First-principles data

Q: What does hybrid DFT (HSE06) give for monoclinic indium zirconium selenide In2ZrSe3 [P21/m, No. 11]?
A: The calculated lowest direct bandgap is 0.47 eV.

Q: What does DFT (r2SCAN) give for hexagonal thorium cobalt boride ThCo3B2 [P6/mmm, No. 191] (no spin)?
A: The theoretical density is 10.54 g/cm3, the crystal binding energy relative to isolated atoms is 5.78 eV/atom and the Fermi-level density of states is 0.323 per eV per atom.

Task: estimate the Boltzmann equation in r2SCAN+rVV10 result for orthorhombic magnesium cadmium telluride MgCd2Te3 [Imm2, No. 44] (temperature: 300, grain: 20).
Answer: lattice thermal conductivity (κxx + κyy + κzz)/3 at room temperature (r2SCAN, BTE) 4.25 W m⁻¹ K⁻¹, smallest principal value of the lattice thermal conductivity tensor at room temperature from the Boltzmann transport equation with r²SCAN 3.98 W m⁻¹ K⁻¹, ratio of largest to smallest principal lattice thermal conductivity at room temperature from the phonon Boltzmann equation at the r²SCAN level 1.16, r2SCAN BTE mode-averaged phonon linewidth normalized by frequency at room temperature 1.78 %, relative coherence contribution to the lattice thermal conductivity at room temperature (BTE, r2SCAN) 1.87 % and mean phonon thermal conductivity κph at room temperature and 20 nm grain size calculated using r2SCAN with van der Waals corrections 1.08 W m⁻¹ K⁻¹

Task: estimate the DFT (r2SCAN) result for rhombohedral La2ON [R-3m, No. 166].
Answer: ΔHf -2.38 eV/atom

Q: What does r2SCAN+rVV10 give for the (102) surface plane of tetragonal HgIn2GeAs4 [I-42m, No. 121]?
A: The ionization energy is 5.01 eV.

Task: estimate the HSEsol result for Ag3Se4Cl [R3m].
Answer: magnetic moment per atom 0.00 μB/atom

Task: estimate the DFT (r2SCAN) result for Co6Ge2B [Amm2].
Answer: theoretical density 8.80 g/cm3, energy above the convex hull of competing phases 84 meV atom⁻¹, crystal binding energy relative to isolated atoms 4.73 eV/atom and Fermi-level density of states 0.58 per eV per atom

Task: estimate the Boltzmann equation in r2SCAN+rVV10 result for rhombohedral magnesium zinc selenide Mg4ZnSe5 [R3m, No. 160].
Answer: relative coherence contribution to the lattice thermal conductivity at room temperature (BTE, r2SCAN) 0.98 %, ratio of largest to smallest principal lattice thermal conductivity at room temperature from the phonon Boltzmann equation at the r²SCAN level 1.40, smallest principal value of the lattice thermal conductivity tensor at room temperature from the Boltzmann transport equation with r²SCAN 10.75 W m⁻¹ K⁻¹, r2SCAN BTE mode-averaged phonon linewidth normalized by frequency at room temperature 0.74 %, lattice thermal conductivity (κxx + κyy + κzz)/3 at room temperature (r2SCAN, BTE) 13.62 W m⁻¹ K⁻¹ and mean phonon thermal conductivity κph at room temperature and 20 nm grain size calculated using r2SCAN with van der Waals corrections 3.75 W m⁻¹ K⁻¹

Task: estimate the DFT (r2SCAN) result for the (010) surface plane of monoclinic potassium terbium fluoride K3TbF6 [P21/c, No. 14].
Answer: surface energy σ 0.36 J m⁻²

Q: What does r2SCAN+rVV10 give for monoclinic TlBiP2Se6 [P21/c, No. 14]?
A: The magnetic moment per atom is 0.00 μB/atom.

Q: What does r2SCAN, with independent particles give for monoclinic Pd-Au-Bi compound Pd4AuBi [C2/m, No. 12]?
A: The optical constant k of the film at 248 nm is 1.98 and the thin-film refractive index (n) at λ = 248 nm is 1.66.

Q: What does DFT (r2SCAN) give for monoclinic holmium sulfide Ho5S7 [C2/m, No. 12]?
A: The smallest principal plasma frequency is 0.97 eV, the max. eigenvalue of the ωp tensor is 3.39 eV, the intraband plasma frequency for a-axis polarisation is 1.56 eV, the Drude plasma frequency for E ∥ b is 3.39 eV, the intraband plasma frequency for c-axis polarisation is 1.09 eV and the rms Fermi velocity is 6.23 10⁵ m/s.

Q: What does hybrid DFT (HSE06) give for trigonal calcium aluminum selenide Ca2Al2Se5 [P-3m1, No. 164]?
A: The calculated Eg is 1.69 eV.

Q: What does Boltzmann equation in r2SCAN+U give for LiNi3O4 [C2/m] (remark: without scattering by spins)?
A: The ratio of maximum to minimum directional lattice thermal conductivity at room temperature from the Boltzmann transport equation with r2SCAN+U is 1.29, the r2SCAN+U BTE phonon thermal conductivity κph in the direction of poorest heat conduction at room temperature is 9.32 W m⁻¹ K⁻¹ and the average lattice thermal conductivity at room temperature (r2SCAN+U) is 10.8 W m⁻¹ K⁻¹.

Task: estimate the isotropic Eliashberg theory in r2SCAN result for Dy2Ni2Cd3 [Cmmm].
Answer: Tc (iso. Eliashberg, r2SCAN, incl. any SOC correction) 0.2 K

Task: estimate the MPB, on r2SCAN result for hexagonal yttrium indium oxide [P63cm, No. 185] (gap: own, wavelength: 2000, height: 400).
Answer: minimum pitch between two waveguides at 2000 nm 3001 nm

Q: What does Boltzmann equation in r2SCAN give for orthorhombic CdGaAsS [Pca21, No. 29] (temperature: 300)?
A: The lattice thermal conductivity (κxx + κyy + κzz)/3 at room temperature (r2SCAN, BTE) is 8.38 W m⁻¹ K⁻¹, the lowest directional κL at room temperature (r2SCAN) is 7.00 W m⁻¹ K⁻¹, the ratio of largest to smallest principal lattice thermal conductivity at room temperature from the phonon Boltzmann equation at the r²SCAN level is 1.21, the r2SCAN BTE mode-averaged phonon linewidth normalized by frequency at room temperature is 1.00 % and the relative coherence contribution to the lattice thermal conductivity at room temperature (BTE, r2SCAN) is 1.00 %.

Task: estimate the DFT (r2SCAN) result for orthorhombic La-Ni-Ag compound LaNiAg [Cmcm, No. 63].
Answer: average volume per atom 21.2 Å^3/atom

Q: What does r2SCAN+rVV10 give for rhombohedral zirconium niobium carbide Zr2Nb2C3 [R-3m, No. 166]?
A: The bulk elastic modulus is 231 GPa.

As measured, Sr2Si5N8 (Pmn21) has an optical gap of 4.68 eV (at an unstated temperature, by diffuse reflection, on a powder).
Q: What does hybrid DFT (HSE06) give for orthorhombic Sr2Si5N8 [Pmn21, No. 31]?
A: The calculated Eg is 4.48 eV.

Q: What does the Boltzmann equation for a metal (on r2SCAN's electron-phonon coupling, with PBEsol's spin-orbit correction) give for orthorhombic hafnium titanium phosphide HfTi2P [Cmcm, No. 63]?
A: The electron mean free path at room temperature is 4.7 nm, the resistivity due to electron-phonon scattering at room temperature is 42.91 μΩ·cm, the 300 K resistivity of 8-nm-wide square nanowires from r2SCAN, corrected for spin-orbit interaction where applicable is 39.4 μΩ·cm, the electron transport relaxation time τtr at room temperature (Drude model, r2SCAN, incl. any SOC correction) is 14.9 fs, the resistivity anisotropy ρ_max/ρ_min (r2SCAN, with any spin-orbit correction) is 2.49 and the electrical resistivity due to phonon scattering at room temperature in the direction of highest conductivity (r²SCAN plus any spin-orbit coupling correction) is 26.33 μΩ·cm.

Task: estimate the hybrid DFT (HSE06) result for rhombohedral indium gallium oxide In3GaO6 [R-3, No. 148].
Answer: calculated lowest direct bandgap 3.14 eV and calculated band gap with SOC 3.06 eV

Q: What does r2SCAN with the gap of HSE06, with independent particles give for R-Nb2O5 [C2/m]?
A: The largest principal value of the long-wavelength refractive index n∞ is 2.24 and the E0 (Wemple-DiDomenico model) is 7.6 eV.

Task: estimate the hybrid DFT (HSE06) result for orthorhombic ZrGeTe4 [Cmc21, No. 36].
Answer: calculated lowest direct bandgap 0.91 eV